Q: What does LDA give for trigonal P2O2S (P-3m1) (remark: doubtful: it includes the strain energy of another functional's geometry)?
A: The formation energy is -0.71 eV per atom.

Q: What does optPBE-vdW give for trigonal BaTaNbF6 (P312)?
A: The volume is 15.5 Å³ per atom.

Q: What does r²SCAN give for ZnHfN2 (I41/amd)?
A: The computed band gap is 1.17 eV.

Q: What does HSE12s give for monoclinic RuSi (P21/c)?
A: The density of states within about 0.2 eV of the Fermi level is 0.210 states/eV per atom.

Q: What does PBEsol give for rhombohedral Na3CrH6 (R-3) (remark: without LO-TO splitting)?
A: The highest zone-center phonon is 1670 cm⁻¹.

Q: What does r²SCAN give for chalcopyrite AgGaS2 (I-42d) ((110) biaxial strain, ε_∥ = +3%, ε_⊥ = 0) (remark: without LO-TO splitting)?
A: The highest zone-center phonon is 334 cm⁻¹.
Measurements on unstrained AgGaS2 (I-42d) find a highest zone-centre phonon of 368 cm⁻¹ (a transverse E mode).

Q: What does HSE06 give for SrCu2SiS4 (I-42m) (remark: without LO-TO splitting)?
A: The highest zone-center phonon is 530 cm⁻¹.

Q: What does r²SCAN-L give for ZrTiMo2N2 (Pm) (remark: doubtful: it includes the strain energy of another functional's geometry)?
A: The formation energy is -0.89 eV per atom.

Task: estimate the r²SCAN result for rhombohedral NaRhSe2 (R3m).
Answer: electron effective mass 0.30 electron masses

Task: estimate the PBEsol result for SrCdZn2In (Imm2).
Answer: density of states within about 0.2 eV of the Fermi level 0.461 states/eV per atom, Drude plasma energy (mean over directions) 6.058 eV and resistivity times mean free path, ρλ (mean over directions) 11.69 10⁻¹⁶ Ω m²

Q: What does PBEsol give for trigonal Al6NP5 (P3m1)?
A: The formation energy is -0.55 eV per atom.

Q: What does HSEsol give for trigonal In2AlNSb2 (P3m1)?
A: The lowest optical phonon at the zone centre (negative if imaginary) is 30.31 cm⁻¹.

Q: What does LDA give for monoclinic Ag2CdGeTe2Se2 (C2) (-0.75% (100) biaxial strain)?
A: The energy relative to the unstrained cell is 0.380 meV/atom and the mean in-plane stress, positive in tension is -0.293 GPa.

Q: What does PET-MAD-S 1.6 (machine-learned potential) give for trigonal TlCdRhF6 (P312)?
A: The formation energy is -2.09 eV per atom.

Q: What does PBEsol give for rhombohedral KN3 (R-3m)?
A: The formation energy is -0.24 eV per atom.
In experiments on KN3 (I4/mcm), the formation enthalpy is -1.7 kJ/mol (298 K, tabulated standard enthalpy of formation).

Q: What does r²SCAN give for tetragonal Hf3ScTi4P4 (I4mm)?
A: The lattice constant a is 5.175 Å, the lattice constant c is 14.42 Å, the density is 7.701 g/cm³ and the mean distance to the nearest neighbour is 2.627 Å.

Task: estimate the r²SCAN+D3(BJ) result for HfZrSe2Te2 (P2/m) (remark: without LO-TO splitting).
Answer: highest zone-center phonon 222 cm⁻¹

Q: What does r²SCAN give for rhombohedral Mg2Pb3S3Se2 (R-3m)?
A: The computed smallest direct gap is 1.282 eV.

Q: What does r²SCAN+rVV10+SOC give for orthorhombic CdSn3TeSSe2 (Amm2)?
A: The density of states within about 0.2 eV of the Fermi level is 0.084 states/eV per atom.

Q: What does HSE06 give for tetragonal HfWCu (P4/nmm)?
A: The formation energy is -0.08 eV per atom.

Task: estimate the MS-PBEl result for orthorhombic Cd5AuAg2 (Immm) (remark: doubtful: it includes the strain energy of another functional's geometry).
Answer: energy of mixing from Au3Ag and Cd3Ag in the Cmmm structure -62.97 meV/atom

Task: estimate the BLYP result for rhombohedral Ca3Al2Se6 (R3) (remark: doubtful).
Answer: hole mass (harmonic mean over directions) 3.534 m_e

Task: estimate the r²SCAN result for monoclinic Ta3CuAl2 (P2/m).
Answer: electron-phonon coupling constant λ 0.524 and electrons' mean free path at 300 K 6.093 nm

Task: estimate the HISS+SOC result for rhombohedral LaPtNiSi (R3m) (with the lattice vectors of LaPtNiAl).
Answer: computed band gap 0.00 eV

Q: What does BLYP give for orthorhombic Cr2FeAl (Pmmm) (+2.4% (001) biaxial strain) (remark: doubtful)?
A: The magnetic moment is 0.23 μB per atom.

Task: estimate the LDA result for cubic MgLu3O (Pm-3m).
Answer: computed band gap 0.00 eV

Q: What does MACE-MPA-0+D3(BJ) (machine-learned potential) give for cubic Ba2GaNbO6 (Fm-3m)?
A: The shear modulus (Hill average) is 83.34 GPa, the Young's modulus (Hill average) is 211.3 GPa, the Poisson's ratio (Hill average) is 0.268, the longitudinal speed of sound in a polycrystal is 6.290 km/s, the transverse speed of sound in a polycrystal is 3.542 km/s and the elastic Debye temperature is 494.8 K.

Q: What does Stillinger-Weber (force field) give for rhombohedral Hg5SSeTe3 (R3m) (under uniaxial strain of -2% in the [0001] direction) (remark: without LO-TO splitting)?
A: The highest zone-center phonon is 319 cm⁻¹.

Q: What does rVV10 give for trigonal ZrSn2S4Se2 (P3m1) (under uniaxial strain of -3% in the [11-20] direction)?
A: The computed smallest direct gap is 0.863 eV.

Q: What does PBEsol give for trigonal Hf2Ta3VC6 (P-3m1)?
A: The volume is 11.0 Å³ per atom.

Q: What does PBEsol give for trigonal Sc2MnCo2Sn (P-3m1)?
A: The formation energy is -0.26 eV per atom.

Q: What does r²SCAN give for cubic BaWO3 (Pm-3m)?
A: The density of states within about 0.2 eV of the Fermi level is 0.335 states/eV per atom.